Simulation summary

r2SCAN predicts that (001) cleavage through a layer of substitutional Sb on Si sites in tetragonal moly disilicide (I4/mmm) (C11b structure, 2.44 Sb per nm² or 1 per 4 primitive cells of the plane, charge-neutral cell, cleaved between atomic planes 1.33 Å apart, Si-terminated on both sides, Sb at the relaxed surface after cleavage) has a work function (of the face with Sb) of 4.28 eV.
r2SCAN+rVV10 on rescaled PBEsol geometries gives the (13 11 -1) free surface of cubic iridium (Fm-3m) (miscut from (110), without reconstruction) (remark: not checked against measurements) a work function of 5.02 eV.
Experimentally, P (orthorhombic black phosphorus, Cmce) has a work function of 4.11 eV (UPS). r2SCAN+rVV10 gives the orthorhombic elemental phosphorus (001) surface (Cmce) (black-phosphorus-type structure, axes a < c < b, 17.9 Å slab, relaxed in the 1×1 cell, cut between atomic planes 0.76 Å apart) a work function of 5.26 eV.
PBEsol gives a triangular 15-atom Co island on the (0001) surface of Co (P63/mmc) (unreconstructed, one layer high on the crystal's own sites, 6×6 cell, bounded by A steps (square microfacets)) a work function of 4.52 eV.
Experimentally, Ge (diamond, Fd-3m) has a work function of 5 eV. r2SCAN predicts that the cubic germanium (111) surface (Fd-3m) (29.5 Å thick slab, cleaved between atomic planes separated by 2.46 Å, reconstructed in a 4.02 Å × 6.96 Å surface cell) has a work function of 4.66 eV.
r2SCAN predicts that (111) cleavage through a layer of substitutional Ti on Rh sites in cubic metallic rhodium (Fm-3m) (Ti coverage 4.0 atoms nm⁻² or 1 per 4 primitive 1×1 cells, no net cell charge, cleavage through a 2.19 Å interlayer gap, Ti on the relaxed free surface after separation) (remark: r2SCAN probably overstates the clean faces' magnetism) has a work function (of the face with Ti) of 4.93 eV.
r2SCAN predicts that (100) cleavage through a layer of substitutional Cr on Mo sites in cubic molybdenum (Im-3m) (Cr coverage 2.52 atoms nm⁻² or 1 per 4 primitive 1×1 cells, no net cell charge, cleavage through a 1.58 Å interlayer gap, Cr on the relaxed free surface after separation) (remark: r2SCAN probably overstates the clean faces' magnetism) has a work function (of the face with Cr) of 3.73 eV.
r2SCAN predicts that cleavage through a sheet of interstitial Li in the (111) plane of C (Fd-3m) (4.56 Li per nm² or 1 per 4 primitive cells of the plane, neutral cell, cut between atomic planes 1.54 Å apart, with Li on the relaxed surface after cleaving) (remark: may depend on the slab's thickness) has a work function (of the face with Li) of 1.08 eV.